| Crystal | Space group | System | experiment | Functional | Remark | Result |
|---|---|---|---|---|---|---|
| FrCdCl₃ | P6₃/mmc, hexagonal | - | - | r²SCAN | - | formation enthalpy -1.78 eV atom⁻¹ |
| Cu₂HgGeTe₂SSe | Cm, monoclinic | -1.2% uniaxial strain along [001] | - | PET-MAD-S 1.6 (machine-learned potential) | - | volume 25.0 A^3/atom |
| NiAs-type NiTe | P6₃/mmc, hexagonal | - | - | r²SCAN | - | electronic density of states near the Fermi level (within about 0.2 eV) 0.552 states/eV per atom; Fermi-surface average of vF 5.170 10⁵ m/s |
| CaLa₂Pd₃ | P4/mmm, tetragonal | - | - | HSE06 | - | calculated band gap Eg 0.00 eV |
| CaHfNb₂B₈ | Immm, orthorhombic | - | - | GGA-PBEsol | - | volume 9.7 A^3/atom |
| Ta₆NiPt₃ | Amm2, orthorhombic | +1.5% biaxial strain in the (100) plane | - | PET-OMat-S (machine-learned potential) | - | volume 17.1 A^3/atom |
| Ga₄TeS₃ | P3m1, trigonal | -2.25% biaxial strain in the (0001) plane | - | r²SCAN+D3(BJ) | doubtful | unit-cell parameter c 16.06 angstrom; out-of-plane strain normal to (0001) 1.178 % |
| Pd₂NiAl₃ | P4/mmm, tetragonal | - | - | HSE06 | - | formation enthalpy -0.92 eV atom⁻¹ |
| chalcopyrite CdSnAs₂ | - | - | - | PET-OMAD-S (machine-learned potential) | - | volume 28.0 A^3/atom |
| Nb₂Pd | I4/mcm, tetragonal | - | - | AM05 | - | calculated band gap Eg 0.00 eV |
| Mg₂Y₂LuIn | P3̄m1, trigonal | - | - | PET-OMAD-S (machine-learned potential) | - | volume 25.5 A^3/atom |
| KYTe₂ | R3m, rhombohedral | - | - | B1WC | - | calculated minimum direct band gap 2.953 eV |
| InAlN₂ | R3̄m, rhombohedral | +2.4% biaxial strain in the (0001) plane | - | PET-OMAD-S+D3(BJ) (machine-learned potential) | - | orientation-averaged phonon thermal conductivity at room temperature 8.756 W m-1 K-1; κph(300 K) perpendicular to the c axis 7.940 W m-1 K-1; phonon thermal conductivity along the c-axis at room temperature 10.39 W m-1 K-1; isotropic average of the lattice thermal conductivity tensor at room temperature in the absence of isotopic disorder 8.762 W m-1 K-1 |
| CdPdAu₆ | I4/mmm, tetragonal | - | - | PET-MAD-S 1.6 (machine-learned potential) | - | min. optical phonon freq. at Γ (imag. as negative) 52.33 cm-1 |
| GaAlB2P4 | Pm | - | - | r²SCAN | - | a-axis length 6.108 angstrom; b 3.529 angstrom; unit-cell parameter c 6.255 angstrom; mass density 3.154 g/cm^3; mean NN distance 2.080 angstrom; conventional-cell β 109.0 deg |
| Sb4Se4BrCl3 | P3m1 | - | - | PET-OMat-S+D3(BJ) (machine-learned potential) | - | formation enthalpy -0.62 eV atom⁻¹ |
| Mg₂Cd₂HgSeTe₄ | Cm, monoclinic | -1% biaxial strain in the (010) plane | - | r²SCAN | - | min. optical phonon freq. at Γ (imag. as negative) 20.21 cm-1 |
| Cu₂FeBr₄ | I4̄2m, tetragonal | - | - | GGA-PBEsol | - | formation enthalpy -0.40 eV atom⁻¹ |
| LaZnGa | P4/nmm, tetragonal | - | - | HSE06 | - | min. optical phonon freq. at Γ (imag. as negative) 87.64 cm-1 |
| Nb₅Cr | Cmmm, orthorhombic | - | - | HSE06 | - | volume 16.8 A^3/atom |
| Sn3Ge2Si3 | P3m1 | at 1 GPa | - | HISS | - | electronic density of states near the Fermi level (within about 0.2 eV) 0.082 states/eV per atom |
| Mg₂HgZnTe₄ | Pmm2, orthorhombic | - | - | GGA-PBEsol | - | formation enthalpy -0.53 eV atom⁻¹ |
| BaCu₂S₂ | P3̄m1, trigonal | - | - | r²SCAN | without LO-TO splitting | top zone-centre optical mode 304 cm-1 |
| wurtzite CdTe | - | +1% uniaxial strain along [0001] | unstrained CdTe (F-43m): highest zone-centre phonon = 141 cm⁻¹ (Raman scattering) | LDA | without LO-TO splitting | top zone-centre optical mode 153 cm-1 |
| CdSn₂I₄Br₂ | C2/m, monoclinic | - | - | HSE06 | - | calculated band gap Eg 2.66 eV |
| CdP₂O₆ | P3̄1m, trigonal | - | - | GGA-PBEsol | - | min. optical phonon freq. at Γ (imag. as negative) 140.7 cm-1; average electronic part of the relative permittivity 3.605; directionally averaged long-wavelength refractive index 1.899; double refraction (ne − no) -0.045 |
| Mg₂HgZn₂O₅ | R3m, rhombohedral | - | - | HSE06 | - | calculated minimum direct band gap 1.252 eV; orientationally averaged effective hole mass (harmonic average) 1.127 m0 |
| HfCoP | P6̄2m, hexagonal | - | - | HSE06 | - | calculated band gap Eg 0.00 eV |
| LiBaGaSb₂ | I4̄m2, tetragonal | - | - | GGA-PBEsol | - | arithmetic mean of the Voigt and Reuss shear moduli 17.82 GPa; E_VRH 46.51 GPa; stiffness matrix element C11 73.65 GPa; stiffness matrix element C12 15.36 GPa; stiffness matrix element C13 31.06 GPa; stiffness matrix element C33 56.24 GPa |
| SrCu | R3̄m, rhombohedral | - | - | SevenNet-l3i5 (machine-learned potential) | without LO-TO splitting | top zone-centre optical mode 203 cm-1 |
| Ca₂ZnAs₂ | Cmc2₁, orthorhombic | - | - | r²SCAN+D3(BJ) | - | calculated band gap Eg 1.24 eV |
| Mg₃Au₂Cu | Cmmm, orthorhombic | - | - | r²SCAN | - | a-axis length 4.503 angstrom; b 13.51 angstrom; unit-cell parameter c 3.308 angstrom; mass density 8.751 g/cm^3; mean NN distance 2.765 angstrom |